Sr₃BiRhO₆ in R3̄c by r²SCAN -> quadrupole coupling size (Bi) 34.7 MHz, highest NQR line (Bi) 5.79 MHz, field gradient Vzz (Rh) 1.46 ×10²¹ V/m², field gradient's asymmetry (Rh) 0.00, field gradient Vzz (O) 6.41 ×10²¹ V/m², field gradient's asymmetry (O) 0.66
CuGaAl₂ in P4/mmm by r²SCAN -> quadrupole coupling size (Al) 1.97 MHz, highest NQR line (Al) 0.590 MHz
BaCaMoF₇ in P2₁/c by r2SCAN+U -> quadrupole coupling size (Ca) 1.76 MHz, highest NQR line (Ca) 0.360 MHz, field gradient Vzz (Mo) -3.00 ×10²¹ V/m², field gradient's asymmetry (Mo) 0.69, quadrupole coupling size (Mo) 1.60 MHz, highest NQR line (Mo) 0.445 MHz
SrPd₂InSi in P4/nmm by r²SCAN -> quadrupole coupling size (In) 112 MHz, highest NQR line (In) 18.7 MHz, field gradient Vzz (Si) -1.32 ×10²¹ V/m², field gradient's asymmetry (Si) 0.00
KSmS₂ in R3̄m by r2SCAN+rVV10 -> quadrupole coupling size (S) 0.084 MHz, highest NQR line (S) 0.042 MHz
La₂Ir₃GaGe₄ in P4̄m2 by r²SCAN -> quadrupole coupling size (Ga) 23.7 MHz, highest NQR line (Ga) 11.9 MHz
nitratine (NaNO3) in R-3c by r²SCAN -> quadrupole coupling size (N) 0.099 MHz, highest NQR line (N) 0.074 MHz, field gradient Vzz (O) 21.8 ×10²¹ V/m², field gradient's asymmetry (O) 0.85, quadrupole coupling size (O) 13.5 MHz, highest NQR line (O) 3.66 MHz [measured: field gradient asymmetry 0.8 (for O, by NMR), quadrupole coupling 12.5 MHz (for O, for ¹⁷O, by NMR)]
Rb₂EuMgSb₂ in P4̄m2 by r2SCAN+rVV10 -> quadrupole coupling size (Eu) 60.6 MHz, highest NQR line (Eu) 18.2 MHz, field gradient Vzz (Mg) 0.76 ×10²¹ V/m², field gradient's asymmetry (Mg) 0.00, quadrupole coupling size (Mg) 3.68 MHz, highest NQR line (Mg) 1.10 MHz
La₂CoGa₁₀ in I4/mmm by r²SCAN -> quadrupole coupling size (Co) 6.74 MHz, highest NQR line (Co) 1.44 MHz
PaSc₂Co₂ in Immm by r²SCAN -> quadrupole coupling size (Co) 46.7 MHz, highest NQR line (Co) 9.00 MHz
Ag8In2Al in C2/m by r²SCAN -> quadrupole coupling size (Al) 11.9 MHz, highest NQR line (Al) 3.52 MHz
ZrTi₂Co in P4/mmm by r²SCAN -> quadrupole coupling size (Ti) 9.83 MHz, highest NQR line (Ti) 2.11 MHz, field gradient Vzz (Co) -1.77 ×10²¹ V/m², field gradient's asymmetry (Co) 0.00, quadrupole coupling size (Co) 18.0 MHz, highest NQR line (Co) 3.85 MHz
Co2NiRh in I4/mmm by r²SCAN -> quadrupole coupling size (Ni) 6.70 MHz, highest NQR line (Ni) 3.35 MHz, field gradient Vzz (Rh) 1.26 ×10²¹ V/m², field gradient's asymmetry (Rh) 0.00
MnCo₃Zn in Cmcm by r²SCAN -> quadrupole coupling size (Zn) 0.598 MHz, highest NQR line (Zn) 0.179 MHz
ZrBr in R-3m by r2SCAN+rVV10 -> quadrupole coupling size (Br) 33.9 MHz, highest NQR line (Br) 17.0 MHz
CoNi₃ in P6₃/mmc by r²SCAN -> quadrupole coupling size (Ni) 1.97 MHz, highest NQR line (Ni) 1.06 MHz